Benchmark for Na2Sn(C2O4)2 (C2/c)

Volume
- calculated, r2SCAN: 12.55 Å³/atom
- measured: 12.73 Å³/atom (diffraction)